Calculated properties

Task: estimate the HSE06 result for KB4CN3 in Cmcm.
Answer: theoretical lowest direct bandgap 2.61 eV

Q: What does HSE06 give for Ru6Bi4O19 in P1?
A: The theoretical lowest direct bandgap is 0.92 eV.

Task: estimate the HSE06+D3 result for Hg2SO3F4 in P21.
Answer: theoretical lowest direct bandgap 2.82 eV, theoretical band-gap energy (incl. SOC) 2.60 eV, calculated density 6.71 g/cm^3 and decomposition energy (negative if stable) 22 meV/atom

Task: estimate the HSE06 result for scheelite-type lutetium orthovanadate in I4_1/a.
Answer: theoretical lowest direct bandgap 4.33 eV, calculated density 7.05 g/cm^3 and decomposition energy (negative if stable) 44 meV/atom
Measurements on LuVO4 (I41/amd) find a band gap of 3.87 eV (luminescence excitation spectra). Measurements on LuVO4 (zircon type, I41/amd) find a density of 6.23 g/cm³.

Task: estimate the HSE06 result for InY2KSe4 in P2/m.
Answer: theoretical lowest direct bandgap 1.75 eV

Q: What does HSE06 give for SnCs2GeS4 in P2_1/c?
A: The theoretical lowest direct bandgap is 3.52 eV.

Q: What does HSE06 give for Cd3Hg2TeS4 in I-4m2?
A: The theoretical lowest direct bandgap is 0.67 eV.

Q: What does HSEsol give for HfZnN2 in P3m1?
A: The theoretical lowest direct bandgap is 3.81 eV, the calculated density is 9.55 g/cm^3 and the decomposition energy (negative if stable) is -72 meV/atom.

Q: What does HSE06 give for TaCuRb2Te2Se2 in Fdd2?
A: The theoretical lowest direct bandgap is 2.31 eV.

Q: What does r2SCAN+U give for CrSr3O5 in P4/ncc?
A: The theoretical lowest direct bandgap is 2.11 eV.

Task: estimate the HSE06 result for calcite-type barium carbonate.
Answer: theoretical lowest direct bandgap 6.08 eV

Q: What does HSE06 give for TiHgTeO6 in Pna2_1?
A: The theoretical lowest direct bandgap is 3.56 eV.

Task: estimate the HSE06+D3 result for hexagonal gallium(II) telluride.
Answer: theoretical lowest direct bandgap 1.19 eV, theoretical band-gap energy (incl. SOC) 0.64 eV, calculated density 5.73 g/cm^3 and decomposition energy (negative if stable) -63 meV/atom
As measured, GaTe (P63/mmc) has a smallest direct gap of 1.45 eV (film, optical transmission). As measured, GaTe (monoclinic, C2/m) has a density of 5.44 g/cm³.

Task: estimate the r2SCAN result for LaGaO3 (lanthanum gallate) in P4/mbm.
Answer: theoretical lowest direct bandgap 4.12 eV
Measurements on LaGaO3 (orthorhombic perovskite, Pnma) find a band gap of 4.4 eV.

Q: What does HSE06+D3 give for Si2H2S3 in Pnma?
A: The theoretical lowest direct bandgap is 4.57 eV, the calculated density is 2.05 g/cm^3 and the decomposition energy (negative if stable) is 29 meV/atom.

Task: estimate the HSE06 result for Na2CeO3 (sodium cerate) in C2/c.
Answer: theoretical lowest direct bandgap 4.36 eV and theoretical band-gap energy (incl. SOC) 4.27 eV